r2SCAN+U, harmonic run on ZnPt3O6 (space group Cmmm), element: Zn finished: lowest optical phonon frequency at Γ from r2SCAN+U (negative if imaginary) = 100 cm^-1, highest zone-centre mode frequency from r²SCAN+U, neglecting LO–TO splitting = 741 cm^-1, lowest phonon frequency at cell-doubling wave vectors (r2SCAN+U, negative if imaginary) = 33 cm^-1, frequency of the most unstable phonon mode from r²SCAN+U (negative, or 0 if all modes are stable) = 0 cm^-1, maximum phonon frequency (r2SCAN+U) = 779 cm^-1, r²SCAN+U mean phonon frequency ⟨ω⟩ = 390 cm^-1
harmonic phonons (r2SCAN+U, with PBEsol+U's Born charges) run on LaCrSbO6 (space group Cc) finished: lowest optical phonon frequency at Γ from r2SCAN+U (negative if imaginary) = 79 cm^-1, highest zone-centre mode frequency from r²SCAN+U, neglecting LO–TO splitting = 727 cm^-1, lowest phonon frequency at cell-doubling wave vectors (r2SCAN+U, negative if imaginary) = 22 cm^-1, frequency of the most unstable phonon mode from r²SCAN+U (negative, or 0 if all modes are stable) = 0 cm^-1, maximum phonon frequency (r2SCAN+U) = 731 cm^-1, r²SCAN+U mean phonon frequency ⟨ω⟩ = 371 cm^-1
harmonic phonons (r2SCAN+U, with PBEsol+U's Born charges) run on SrMgMn(PO4)2 (space group P-1) finished: lowest optical phonon frequency at Γ from r2SCAN+U (negative if imaginary) = 54 cm^-1, highest zone-centre mode frequency from r²SCAN+U, neglecting LO–TO splitting = 1148 cm^-1, lowest phonon frequency at cell-doubling wave vectors (r2SCAN+U, negative if imaginary) = 19 cm^-1, frequency of the most unstable phonon mode from r²SCAN+U (negative, or 0 if all modes are stable) = 0 cm^-1, maximum phonon frequency (r2SCAN+U) = 1162 cm^-1, r²SCAN+U mean phonon frequency ⟨ω⟩ = 454 cm^-1
harmonic phonons (r2SCAN+U, with PBEsol+U's Born charges) run on pyrochlore Lu2V2O7 (space group Fd-3m) finished: lowest optical phonon frequency at Γ from r2SCAN+U (negative if imaginary) = 35 cm^-1, highest zone-centre mode frequency from r²SCAN+U, neglecting LO–TO splitting = 766 cm^-1, lowest phonon frequency at cell-doubling wave vectors (r2SCAN+U, negative if imaginary) = 20 cm^-1, frequency of the most unstable phonon mode from r²SCAN+U (negative, or 0 if all modes are stable) = 0 cm^-1, maximum phonon frequency (r2SCAN+U) = 788 cm^-1, r²SCAN+U mean phonon frequency ⟨ω⟩ = 332 cm^-1
harmonic phonons (r2SCAN+U, with PBEsol+U's Born charges) run on popovite (Cu5O2(AsO4)2) finished: lowest optical phonon frequency at Γ from r2SCAN+U (negative if imaginary) = 77 cm^-1, highest zone-centre mode frequency from r²SCAN+U, neglecting LO–TO splitting = 836 cm^-1, lowest phonon frequency at cell-doubling wave vectors (r2SCAN+U, negative if imaginary) = 47 cm^-1, frequency of the most unstable phonon mode from r²SCAN+U (negative, or 0 if all modes are stable) = 0 cm^-1, maximum phonon frequency (r2SCAN+U) = 881 cm^-1, r²SCAN+U mean phonon frequency ⟨ω⟩ = 369 cm^-1
harmonic phonons (r2SCAN+U, with PBEsol+U's Born charges) run on Ba2MnTiO6 (space group Fm-3m), element: Ba finished: lowest optical phonon frequency at Γ from r2SCAN+U (negative if imaginary) = -84 cm^-1, highest zone-centre mode frequency from r²SCAN+U, neglecting LO–TO splitting = 706 cm^-1, lowest phonon frequency at cell-doubling wave vectors (r2SCAN+U, negative if imaginary) = -63 cm^-1, frequency of the most unstable phonon mode from r²SCAN+U (negative, or 0 if all modes are stable) = -84 cm^-1, maximum phonon frequency (r2SCAN+U) = 706 cm^-1
harmonic phonons (r2SCAN+U, with PBEsol+U's Born charges) run on warwickite-type MgFeO(BO3) finished: lowest optical phonon frequency at Γ from r2SCAN+U (negative if imaginary) = 100 cm^-1, highest zone-centre mode frequency from r²SCAN+U, neglecting LO–TO splitting = 1416 cm^-1, lowest phonon frequency at cell-doubling wave vectors (r2SCAN+U, negative if imaginary) = 62 cm^-1, frequency of the most unstable phonon mode from r²SCAN+U (negative, or 0 if all modes are stable) = 0 cm^-1, maximum phonon frequency (r2SCAN+U) = 1454 cm^-1, r²SCAN+U mean phonon frequency ⟨ω⟩ = 493 cm^-1
harmonic phonons (r2SCAN+U, with PBEsol+U's Born charges) run on GaCrO3 (space group C2/c), element: Ga finished: lowest optical phonon frequency at Γ from r2SCAN+U (negative if imaginary) = 115 cm^-1, highest zone-centre mode frequency from r²SCAN+U, neglecting LO–TO splitting = 758 cm^-1, lowest phonon frequency at cell-doubling wave vectors (r2SCAN+U, negative if imaginary) = 82 cm^-1, frequency of the most unstable phonon mode from r²SCAN+U (negative, or 0 if all modes are stable) = 0 cm^-1, maximum phonon frequency (r2SCAN+U) = 788 cm^-1, r²SCAN+U mean phonon frequency ⟨ω⟩ = 414 cm^-1
harmonic phonons (r2SCAN+U, with PBEsol+U's Born charges) run on VO(SeO3) (space group P21/c) finished: lowest optical phonon frequency at Γ from r2SCAN+U (negative if imaginary) = 54 cm^-1, highest zone-centre mode frequency from r²SCAN+U, neglecting LO–TO splitting = 897 cm^-1, lowest phonon frequency at cell-doubling wave vectors (r2SCAN+U, negative if imaginary) = 33 cm^-1, frequency of the most unstable phonon mode from r²SCAN+U (negative, or 0 if all modes are stable) = 0 cm^-1, maximum phonon frequency (r2SCAN+U) = 1023 cm^-1, r²SCAN+U mean phonon frequency ⟨ω⟩ = 395 cm^-1
harmonic phonons (r2SCAN+U, with PBEsol+U's Born charges) run on CaLaCrTiO6 (space group Pc) finished: lowest optical phonon frequency at Γ from r2SCAN+U (negative if imaginary) = 93 cm^-1, highest zone-centre mode frequency from r²SCAN+U, neglecting LO–TO splitting = 766 cm^-1, lowest phonon frequency at cell-doubling wave vectors (r2SCAN+U, negative if imaginary) = 79 cm^-1, frequency of the most unstable phonon mode from r²SCAN+U (negative, or 0 if all modes are stable) = 0 cm^-1, maximum phonon frequency (r2SCAN+U) = 766 cm^-1, r²SCAN+U mean phonon frequency ⟨ω⟩ = 346 cm^-1
harmonic phonons (r2SCAN+U, with PBEsol+U's Born charges) run on Sr2Pb2CuFeO6 (space group Pnc2) finished: lowest optical phonon frequency at Γ from r2SCAN+U (negative if imaginary) = 46 cm^-1, highest zone-centre mode frequency from r²SCAN+U, neglecting LO–TO splitting = 721 cm^-1, lowest phonon frequency at cell-doubling wave vectors (r2SCAN+U, negative if imaginary) = 16 cm^-1, frequency of the most unstable phonon mode from r²SCAN+U (negative, or 0 if all modes are stable) = 0 cm^-1, maximum phonon frequency (r2SCAN+U) = 724 cm^-1, r²SCAN+U mean phonon frequency ⟨ω⟩ = 246 cm^-1
harmonic phonons (r2SCAN+U, with PBEsol+U's Born charges) run on triclinic NiV2O6 finished: lowest optical phonon frequency at Γ from r2SCAN+U (negative if imaginary) = 112 cm^-1, highest zone-centre mode frequency from r²SCAN+U, neglecting LO–TO splitting = 1004 cm^-1, lowest phonon frequency at cell-doubling wave vectors (r2SCAN+U, negative if imaginary) = 64 cm^-1, frequency of the most unstable phonon mode from r²SCAN+U (negative, or 0 if all modes are stable) = 0 cm^-1, maximum phonon frequency (r2SCAN+U) = 1033 cm^-1, r²SCAN+U mean phonon frequency ⟨ω⟩ = 413 cm^-1
harmonic phonons (r2SCAN+U, with PBEsol+U's Born charges) run on Ba4MnTiO8 (space group Cmmm) finished: lowest optical phonon frequency at Γ from r2SCAN+U (negative if imaginary) = 84 cm^-1, highest zone-centre mode frequency from r²SCAN+U, neglecting LO–TO splitting = 692 cm^-1, lowest phonon frequency at cell-doubling wave vectors (r2SCAN+U, negative if imaginary) = 47 cm^-1, frequency of the most unstable phonon mode from r²SCAN+U (negative, or 0 if all modes are stable) = 0 cm^-1, maximum phonon frequency (r2SCAN+U) = 693 cm^-1, r²SCAN+U mean phonon frequency ⟨ω⟩ = 283 cm^-1
r2SCAN+U, harmonic run on NiRhTeO6 (space group P42nm) finished: lowest optical phonon frequency at Γ from r2SCAN+U (negative if imaginary) = 115 cm^-1, highest zone-centre mode frequency from r²SCAN+U, neglecting LO–TO splitting = 735 cm^-1, lowest phonon frequency at cell-doubling wave vectors (r2SCAN+U, negative if imaginary) = 65 cm^-1, frequency of the most unstable phonon mode from r²SCAN+U (negative, or 0 if all modes are stable) = 0 cm^-1, maximum phonon frequency (r2SCAN+U) = 737 cm^-1, r²SCAN+U mean phonon frequency ⟨ω⟩ = 396 cm^-1
harmonic phonons (r2SCAN+U, with PBEsol+U's Born charges) run on LiV(HAsO4)(AsO4) (space group Pc), element: O finished: lowest optical phonon frequency at Γ from r2SCAN+U (negative if imaginary) = 70 cm^-1, highest zone-centre mode frequency from r²SCAN+U, neglecting LO–TO splitting = 2575 cm^-1, lowest phonon frequency at cell-doubling wave vectors (r2SCAN+U, negative if imaginary) = 41 cm^-1, frequency of the most unstable phonon mode from r²SCAN+U (negative, or 0 if all modes are stable) = 0 cm^-1, maximum phonon frequency (r2SCAN+U) = 2665 cm^-1, r²SCAN+U mean phonon frequency ⟨ω⟩ = 502 cm^-1
harmonic phonons (r2SCAN+U, with PBEsol+U's Born charges) run on pyrophanite (MnTiO3) (space group R-3) finished: lowest optical phonon frequency at Γ from r2SCAN+U (negative if imaginary) = 164 cm^-1, highest zone-centre mode frequency from r²SCAN+U, neglecting LO–TO splitting = 676 cm^-1, lowest phonon frequency at cell-doubling wave vectors (r2SCAN+U, negative if imaginary) = 105 cm^-1, frequency of the most unstable phonon mode from r²SCAN+U (negative, or 0 if all modes are stable) = 0 cm^-1, maximum phonon frequency (r2SCAN+U) = 734 cm^-1, r²SCAN+U mean phonon frequency ⟨ω⟩ = 359 cm^-1 [lab value: highest zone-centre phonon 684 cm⁻¹ (ilmenite, ceramic, 300 K, Raman spectroscopy)]